| Compound | Symmetry | System | observed | Method | Result |
|---|---|---|---|---|---|
| GaP | - | - | a = 5.449 Å (zincblende, 298 K) | HSEsol | lattice constant a 5.424 Å |
| wurtzite BeO | - | - | bulk modulus = 222.83 GPa (wurtzite, 298 K, isothermal, Hill average of single-crystal elastic constants, ultrasonic pulse) | r2SCAN+D4 | bulk modulus 228 GPa |
| Magnéli phase Ti₄O₇ | - | - | volume = 10.57 Å³/atom (diffraction) | PET-OMATPES (a learned potential that was trained on r2SCAN), at its own relaxed structure and not DFT's | volume 10.6 Å³ per atom |
| ZrI₃ | Pmmn, orthorhombic | - | a = 6.679, b = 12.594, c = 7.292 Å (293 K, diffraction, on the paper's own axes) | vdW-DF3-opt2 | lattice constant a 6.478 Å; lattice constant b 12.524 Å; lattice constant c 7.232 Å |
| Zn₂Mo₃O₈ | P6₃mc, hexagonal | - | band gap = 1.75 eV (polar hexagonal A2Mo3O8 (kamiokite type), single crystal, optical transmittance) | PBEsol | calculated band gap 1.68 eV |
| α-CsPbCl₃ | - | on the r2SCAN+rVV10 structure | - | DD-r2SCANH with spin-orbit coupling | calculated least direct gap 2.34 eV |
| zinc-blende CdS | F-43m | - | CdS (P63mc): Debye temperature = 216 K (calorimetric, low-temperature limit, T = 0; Mn impurity present); CdS (wurtzite, P63mc): longitudinal speed of sound = 4.24 km/s, transverse speed of sound = 1.84 km/s | optB88-vdW | longitudinal speed of sound 4.08 km/s; transverse speed of sound 1.84 km/s; Debye temperature 206 K |
| Cs₂CrO₄ | Pnma, orthorhombic | - | - | PBE0 | calculated band gap 5.57 eV |
| B20 CoSi | P2₁3, cubic | - | bulk modulus = 207 GPa | MS2 | bulk modulus 245 GPa |
| diopside (CaMgSi₂O₆) | - | - | a = 9.752, b = 8.926, c = 5.248 Å (powder XRD, on the paper's own axes) | r2SCAN | lattice constant a 9.759 Å; lattice constant b 8.907 Å; lattice constant c 5.260 Å; cell angle β 105.99 degrees |
| L12 LaPd₃ | - | - | volume = 18.98 Å³/atom (diffraction) | MACE-MPA-0 (a learned potential that was trained on PBE), at its own relaxed structure and not DFT's | volume 19.2 Å³ per atom |
| WB₄ | P6₃/mmc, hexagonal | - | - | vdW-DF2 | lattice constant a 2.998 Å; lattice constant c 11.082 Å |
| FeSi2 | Cmce | - | - | PBEsol | spin moment of Fe 0.00 μB |
| m-LaVO₄ | - | - | - | PBE | highest phonon at Γ with LO-TO splitting 905 cm⁻¹ |
| Pb3BiV3O12 | Cc | - | - | r2SCAN+rVV10 | lattice constant a 10.696 Å; lattice constant b 15.119 Å; lattice constant c 9.259 Å; cell angle β 125.28 degrees |
| Bi₂Ga₄O₉ | Pbam, orthorhombic | - | volume = 13.00 Å³/atom (diffraction) | rev-vdW-DF2 | volume 13.3 Å³ per atom |